LaAlGe (I41md): calculated and measured properties

Volume
- calculated, rev-vdW-DF2: 23.79 Å³/atom
- calculated, HSE12s: 23.36 Å³/atom
- calculated, DFT (r2SCAN): 23.57 Å³/atom
- calculated, vdW-DF-cx: 23.22 Å³/atom
- calculated, MACE-MPA-0 (machine-learned potential): 23.62 Å³/atom
- calculated, DFT-PBEsol: 22.81 Å³/atom
- calculated, revPBE: 24.22 Å³/atom
- calculated, DFT (LDA): 22.3 Å³/atom
- calculated, DFT-PBE: 23.67 Å³/atom
- calculated, AM05: 22.86 Å³/atom
- calculated, revPBE+D3(BJ): 22.52 Å³/atom
- calculated, SevenNet-l3i5 (machine-learned potential): 23.67 Å³/atom
- calculated, revTPSS: 23.02 Å³/atom
- calculated, hybrid DFT (HSE06): 23.32 Å³/atom
- expt.: 23.23 Å³/atom (diffraction)

Band gap
- calculated, LAK: 0.00 eV
- calculated, DFT-PBE: 0.00 eV
- calculated, WC: 0.00 eV
- calculated, HSE12s: 0.00 eV
- calculated, r2SCAN+SOC: 0.00 eV
- calculated, LDA (VWN): 0.00 eV
- calculated, DFT (r2SCAN): 0.00 eV
- calculated, revPBE+D3(BJ): 0.00 eV
- calculated, DFT (LDA): 0.00 eV
- calculated, DFT-PBEsol: 0.00 eV
- calculated, optB88-vdW: 0.00 eV
- calculated, hybrid DFT (HSE06): 0.00 eV
- calculated, rev-vdW-DF2: 0.00 eV
- calculated, vdW-DF2: 0.00 eV
- expt.: 0 eV (a metal, no gap)

Highest zone-center phonon (calculated without LO-TO splitting)
- calculated, PET-OMAD-S (machine-learned potential): 344.2 cm⁻¹
- calculated, DFT (r2SCAN): 353 cm⁻¹
- calculated, DFT-PBEsol: 358.3 cm⁻¹
- calculated, PET-OMat-S (machine-learned potential): 343.5 cm⁻¹
- expt.: 353 cm⁻¹ (body-centred tetragonal, single crystal, 300 K, polarised Raman)